Simulation summary

1. InSbSe2Te (R3m), on the lattice of BiSbSe2Te: PBE+D3(BJ) (remark: without LO-TO splitting) ω_max(Γ) 182 cm^-1
2. LiCuAl2 (#225), using the LiPdAl2 cell parameters: PET-OMAD-S (machine-learned potential) (remark: without LO-TO splitting) ω_max(Γ) 399 cm^-1
3. wurtzite Si0.5Ge0.5, -1.2% isotropic strain within the (11-20) plane: GFN1-xTB (tight binding) (remark: without LO-TO splitting) ω_max(Γ) 343 cm^-1 [expt.: Si0.5Ge0.5 (diamond-type random alloy, Fd-3m): highest zone-centre phonon = 490 cm⁻¹ (film, 300 K, Raman scattering)]
4. WSeTe, freestanding sheet: MACE-MPA-0 (machine-learned potential) (remark: without LO-TO splitting) ω_max(Γ) 262 cm^-1
5. Zn4As2S (#156): DFT (PBEsol) (remark: without LO-TO splitting) ω_max(Γ) 385 cm^-1
6. MoTiCr2N4 (P2/m): MACE-MPA-0 (machine-learned potential) (remark: without LO-TO splitting) ω_max(Γ) 461 cm^-1
7. Ba2SrHf3O9 (#123): MACE-MPA-0 (machine-learned potential) (remark: without LO-TO splitting) ω_max(Γ) 785 cm^-1
8. NaCl-type scandium monophosphide: SevenNet-0 (machine-learned potential) (remark: without LO-TO splitting) ω_max(Γ) 254 cm^-1
9. ZrN (P63/mmc): DFT (PBE) (remark: without LO-TO splitting) ω_max(Γ) 617 cm^-1
10. cubic barium metatitanate, -4.5% biaxial strain in (001), no Poisson relaxation: MACE-MPA-0 (machine-learned potential) (remark: without LO-TO splitting) ω_max(Γ) 537 cm^-1 [expt.: unstrained BaTiO3 (P4mm): highest zone-centre phonon = 519 cm⁻¹ (polycrystal, Raman)]
11. LaYAl2O6 (#121): DFT (PBEsol) (remark: without LO-TO splitting) ω_max(Γ) 757 cm^-1
12. TaWMoN3 (#146), -1.5% isotropic strain within the (0001) plane: DFT (r2SCAN) (remark: without LO-TO splitting) ω_max(Γ) 580 cm^-1
13. cuprite (red copper oxide): DFT (PBE) (remark: without LO-TO splitting) ω_max(Γ) 620 cm^-1 [expt.: highest zone-centre phonon = 79 meV (Γ4- (Γ15-) mode)]
14. Tl2CdGeTe4 (#121), uniaxial [001] strain of -2%: DFT (PBE) (remark: without LO-TO splitting) ω_max(Γ) 206 cm^-1
15. MgZn3O4 (P3m1), +3% uniaxial strain along [0001]: DFT (PBEsol) (remark: without LO-TO splitting) ω_max(Γ) 584 cm^-1
16. GaVO4 (gallium orthovanadate) (#65): PET-OMAD-S (machine-learned potential) (remark: without LO-TO splitting) ω_max(Γ) 791 cm^-1